Hf$_{2}$NbSe$_{6}$ (space group R-3) was studied in rVV10, where its volume per atom equals 24.6 Å³ per atom.
germanium(IV) sulfide (GeS$_{2}$) (space group P4$_{1}$2$_{1}$2) was studied in r2SCAN50+SOC, where its calculated lowest direct bandgap equals 6.195 eV.
Within HISS, CSn$_{3}$ (space group P3m1) is found to have a calculated VBM–CBM gap of 0.00 eV.
Within DFT (LDA), In$_{2}$NAs (space group P-4m2) (under biaxial strain of -2.4% in the (001) plane) is found to have a volume per atom of 20.4 Å³ per atom.
In2MnZnF6 (space group Fm-3m) was studied in r2SCAN+rVV10, where its volume per atom equals 14.3 Å³ per atom.
Ta3Ru (space group Cmcm) was studied in r2SCAN+rVV10, where its calculated VBM–CBM gap equals 0.00 eV.
Within DFT-HSE06, potassium carbodiimide (K$_{2}$CN$_{2}$) (space group C2/m) is found to have a calculated VBM–CBM gap of 4.46 eV.
BaPd$_{2}$Sn (space group R-3m) (lattice parameters set to BaRh$_{2}$Sn values) was studied in WC, where its DOS near E$_{F}$ (about ±0.2 eV) equals 0.605 states/eV per atom and its average Fermi velocity equals 5.843 10⁵ m/s.
Zn$_{4}$SSe$_{2}$Te (space group Pmm2) ([100]–[010] shear strain: +3.6%) was studied in PET-MAD-S 1.6 (machine-learned potential) (remark: without LO-TO splitting), where its maximum zone-center phonon frequency (no LO-TO splitting) equals 290 cm⁻¹.
Within DFT-HSE06, In4AlP4Sb (space group Imm2) (+0.75% uniaxial strain along [010]) is found to have a calculated VBM–CBM gap of 1.02 eV.
Within DFT-r2SCAN, MgCu$_{4}$In (space group F-43m) is found to have a formation enthalpy of -0.12 eV atom⁻¹.
Within HISS+SOC, KCuInGaTe$_{4}$ (space group I-4) (remark: doubtful: it relaxed to a cell whose proportions differ from the given one's by over 8%) is found to have a calculated VBM–CBM gap of 1.14 eV.
Within rVV10, Zr$_{3}$S$_{4}$Te$_{2}$ (space group P-3m1) (under biaxial strain of +1% in the (0001) plane) is found to have a volume per atom of 26.2 Å³ per atom.
As$_{2}$O$_{2}$Se (space group I4/mmm) was studied in DFT-HSE06 (remark: doubtful), where its calculated lowest direct bandgap equals 1.265 eV.
Within AM05, PdPtAgGa (space group I4/mmm) is found to have a volume per atom of 15.0 Å³ per atom.
Tl$_{2}$SnZn$_{2}$Te$_{4}$ (space group C2/m) (lattice parameters set to Cs$_{2}$SnZn$_{2}$Te$_{4}$ values) was studied in DFT-HSE06, where its softest optical mode frequency at q = 0 (negative if unstable) equals 14.40 cm⁻¹.
CaBi$_{2}$S$_{4}$ (space group R-3m) was studied in SevenNet-l3i5+D3(BJ) (machine-learned potential), where its elastic stiffness c44 equals 27.44 GPa and its polycrystalline Poisson's ratio ν (Hill average) equals 0.266.
Within DFT-r2SCAN, AgCuHgSnTe$_{4}$ (space group I-4) (at p = 2 GPa) is found to have a lattice parameter a of 6.322 angstrom, a c of 12.32 angstrom, a density of 6.749 g/cm3, an average nearest-neighbor distance of 2.626 angstrom, a shortest Ag–neighbor distance in the first coordination shell of 2.740 angstrom and a maximum first-shell bond length around silver of 2.740 angstrom.
Within DFT-r2SCAN, Rb$_{3}$InH$_{6}$ (space group Fm-3m) is found to have a static k value of 14.9.
Within DFT-PBEsol, Ba$_{2}$LuPdO$_{6}$ (space group Fm-3m) is found to have a compression modulus of 147 GPa.
Within DFT (LDA), ScBrI2 (space group Cm) is found to have a softest optical mode frequency at q = 0 (negative if unstable) of 28.32 cm⁻¹.
NiAu$_{2}$Zn (space group Pmmm) was studied in MACE-MPA-0 (machine-learned potential), where its volume per atom equals 15.2 Å³ per atom.
Within r2SCAN+D4, Cs$_{2}$Be$_{2}$Br$_{3}$Cl$_{3}$ (space group P1) (remark: doubtful: it includes the strain energy of another functional's geometry) is found to have a formation enthalpy of -1.88 eV atom⁻¹.
alpha-Bi$_{2}$SeO$_{5}$ was studied in r2SCAN+D3(BJ), where its volume per atom equals 15.8 Å³ per atom. In experiments on it, the volume is 15.91 Å³/atom (293 K, diffraction).